zinc-blende cadmium monoxide by DFT (r2SCAN) -> volume 16 Å³ per atom; vs experiment: CdO (Fm-3m): volume = 12.94 Å³/atom (diffraction)
rhombohedral scandium indium oxide (ScInO$_{3}$) [R3c, rhombohedral] by DFT (PBE) -> volume 13 Å³ per atom
monoclinic Ge$_{2}$Si$_{3}$ [C2/m, monoclinic] by DFT (PBEsol) -> volume 21 Å³ per atom
L1₀-ordered AuAg by DFT (PBE) -> volume 18 Å³ per atom
rhombohedral potassium lithium bismuth oxide (KLiBi$_{2}$O$_{6}$) [R32, rhombohedral] by AM05 -> volume 14 Å³ per atom
rhombohedral Mg$_{3}$TeO$_{6}$ (magnesium orthotellurate) [R$\bar{3}$, rhombohedral] by r2SCAN+rVV10 -> volume 11 Å³ per atom
zinc-blende gallium(III) antimonide [F$\bar{4}$3m, cubic] by PET-OMat-S+D3(BJ) (machine-learned potential) -> volume 29 Å³ per atom
hexagonal Ge$_{3}$Sn$_{3}$N$_{8}$ [P$\bar{6}$, hexagonal] by DFT (PBE) -> volume 15 Å³ per atom
tetragonal Y$_{2}$AsPO$_{8}$ [I$\bar{4}$m2, tetragonal] by MACE-MPA-0+D3(BJ) (machine-learned potential) -> volume 13 Å³ per atom
rock-salt ScN [Fm-3m] by PET-OMAD-S (machine-learned potential) -> volume 11 Å³ per atom; vs experiment: volume = 10.94 Å³/atom (diffraction)
C14 Os$_{2}$Y by DFT (PBEsol) -> volume 18 Å³ per atom
monoclinic Al$_{4}$As$_{3}$Sb [Cm, monoclinic] by DFT (PBEsol) -> volume 24 Å³ per atom
monoclinic hafnium zirconium chloride (HfZrCl$_{8}$) [P2, monoclinic] by MACE-MPA-0+D3(BJ) (machine-learned potential) -> volume 28 Å³ per atom
orthorhombic Cd$_{2}$SSe [Pmn2$_{1}$, orthorhombic] by DFT-LDA -> volume 26 Å³ per atom
monoclinic GaAl$_{5}$As$_{4}$Sb$_{2}$ [Cm, monoclinic] by PET-OMat-S (machine-learned potential) -> volume 26 Å³ per atom
rhombohedral GeSb$_{2}$Te$_{4}$ (GST-124) [R3m, rhombohedral] by optB88-vdW -> volume 32 Å³ per atom
ilmenite-type potassium metaantimonate by DFT (PBEsol) -> volume 15 Å³ per atom; vs experiment: volume = 15.11 Å³/atom (diffraction)
monoclinic NbTaLiNaO$_{6}$ [C2, monoclinic] by DFT (PBE) -> volume 13 Å³ per atom
Au [Fm-3m] by DFT (r2SCAN) -> volume 18 Å³ per atom; vs experiment: volume = 16.96 Å³/atom (diffraction)
rhombohedral indium aluminum oxide (InAlO$_{3}$) [R32, rhombohedral] by MACE-MPA-0 (machine-learned potential) -> volume 11 Å³ per atom
Ba2SrCaSn4O12 [I4/mmm] by rigid-ion Morse (force field) -> volume 14 Å³ per atom
tetragonal CaWO$_{4}$ (calcium wolframate) [I4$_{1}$/a, tetragonal] by DFT (PBEsol) -> volume 13 Å³ per atom; vs experiment: volume = 13.02 Å³/atom (298 K, diffraction)
rhombohedral aluminum indium tungsten oxide (Al$_{3}$In$_{3}$WO$_{12}$) [R3, rhombohedral] by MACE-MPA-0 (machine-learned potential) -> volume 11 Å³ per atom
cubic yttrium thorium nitride (Y$_{3}$ThN$_{4}$) [Pm$\bar{3}$m, cubic] by DFT (r2SCAN) -> volume 15 Å³ per atom